According to DFT-PBEsol, ZrHfSrBaO6 (F-43m, No. 216) (1 + 1 superlattice) has a mean atomic volume of 14.2 Å³/atom. At the DFT-r2SCAN level, Ru4Zn2SnGe (P4/mmm) (1 + 1 superlattice) shows a mean atomic volume of 14.2 Å³/atom. At the DFT-PBEsol level, GaAlLa2O6 (P4/mmm, No. 123) (2 + 2 superlattice) shows a mean atomic volume of 11.2 Å³/atom. At the DFT-PBE level, alpha-FeSO4 (Cmcm) shows a mean atomic volume of 12.0 Å³/atom. In experiments on FeSO4 (Pnma), the volume is 11.81 Å³/atom (293 K, diffraction). According to PET-OMat-S (machine-learned potential), In2AlAs3 (P3m1) has a mean atomic volume of 27.5 Å³/atom. According to optB88-vdW, YLaCF (R-3m, No. 166) (4 + 4 superlattice) has a mean atomic volume of 18.0 Å³/atom. At the DFT-PBEsol level, PtCoFe (I4mm, No. 107) shows a mean atomic volume of 12.4 Å³/atom. According to PBE+D3(BJ), MoTaSe2S2 (P-6m2) (2 + 2 superlattice) has a mean atomic volume of 19.2 Å³/atom.